Crystal  Symmetry  Method  Computed bandgap [eV]  experiment
marcasite-type OsP2  Pnnm  DFT-HSE06  1.43  optical gap 1.2 eV (at 300 K, by optical reflectance, on a polycrystal)